r2SCAN run on TiPo [P63/mmc, hexagonal] finished: volume per atom = 26.2 Å³ per atom [experiment: volume = 22.66 Å³/atom (diffraction)]
r2SCAN run on Li2SrSiTe4 [I-42m, tetragonal] finished: density = 4.39 g/cm^3, decomposition energy ΔE_d (compound minus competing phases) = -4 meV per atom, cohesive energy (E_coh) = 3.34 eV/atom
r2SCAN+DMFT at 600 K with a fixed double counting run on ScZrFe4 [F-43m] finished: DMFT magnetic-ion character of the band-edge states (lesser of the two edge values, 0 if there is no gap or a broad band defines it) = 0.00 %, average long-lived magnetic moment of the Fe atoms from DMFT = 0.86 μ_B
r2SCAN run on SrCu2In2 [C2/m] finished: heat of formation = -0.29 eV/atom
r2SCAN+rVV10 run on Zn5TeSe4 [R3m] finished: shear modulus = 29 GPa, E = 75 GPa
HSE06 fit to orders run on Mn2VO3(PO4) [Cm, monoclinic], transition: Curie finished: Weiss temperature θ from exchange constants fitted to HSE06 spin-configuration energies = 31 K
r2SCAN run on BaCrS2 [P4/nmm, tetragonal] finished: volume per atom = 24.4 Å³ per atom
r2SCAN run on Fe2CoAl4 [I4/mmm, tetragonal] finished: shear modulus = 122 GPa, E = 279 GPa